Simulation summary

Mg5Sc6Al [Cmmm, orthorhombic], point defect Zn_Mg (next to 6 Mg and 8 Sc), sublattice concentration 1/15 by HSE06 => substitution energy -0.5 eV
PtBi2 [P-3m1, trigonal], neutral point defect Pt_i, 27-site supercell by r²SCAN => mean density of states in a window of roughly ±0.4 eV centred on EF 0.532 states/eV per atom
Fe5As [Cmmm, orthorhombic] by PBEsol+DMFT => maximum dynamically screened moment of a d shell in the paramagnetic state 2.043 μB, largest instantaneous d-electron local moment 2.443 μB
M'-YTaO4 [P2/c] by evGW0@r2SCAN => calculated largest energy gap near the Fermi level 6.299 eV, calculated electronic gap between occupied and empty levels 6.299 eV [experiment: band gap 5.1 eV (powder, absorption edge and luminescence excitation)]
L12 TiCo3 [Pm-3m, cubic], point defect Nb_Ti, sublattice concentration 1/8 by r²SCAN (remark: doubtful) => mean density of states in a window of roughly ±0.4 eV centred on EF 0.759 states/eV per atom, spin polarization near the Fermi level -86.68 %, total spin magnetic moment of the cell 22.1 μB, largest local spin magnetic moment μ_spin 1.337 μB
NaLi2AgIn2Ga2S8 [C2, monoclinic] by HSE06 (remark: doubtful: it includes the strain energy of another functional's geometry) => NaLiInGaS4–LiAgInGaS4 mixing energy (I-4 endmembers as reference) 2.207 meV per atom
Mg4Pd5Au [P4/mmm, tetragonal], (101) surface, 12.6 Å thick film by r²SCAN => mean density of states in a window of roughly ±0.2 eV centred on EF 0.300 states/eV per atom
In4P2AsSb [P-4m2], neutral P-on-Sb antisite, 32-atom cell, from the pure elements by r2SCAN+SOC => defect formation enthalpy ΔHf -0.4 eV
BaCaIr2N2 [P-4m2, tetragonal], neutral point defect Ir_i, 24-atom supercell, elemental reference states by BLYP (remark: doubtful: it includes the strain energy of another functional's geometry) => defect formation enthalpy ΔHf 4.1 eV
Na2MgZrSe4 [P2/m], neutral Mg interstitial, 32-atom cell by mTASK => total spin magnetic moment of the cell 0.001 μB, largest local spin magnetic moment μ_spin 0.013 μB
GaTaO4 [Pnc2] by HSE06 => calculated direct band gap 5.276 eV
YRh2GaSi [P4/nmm, tetragonal], (100) surface, 4.1 Å thick film by PBEsol+DMFT => maximum dynamically screened moment of a d shell in the paramagnetic state 0.031 μB, largest instantaneous d-electron local moment 1.180 μB, quasiparticle mass enhancement 1/Z 1.037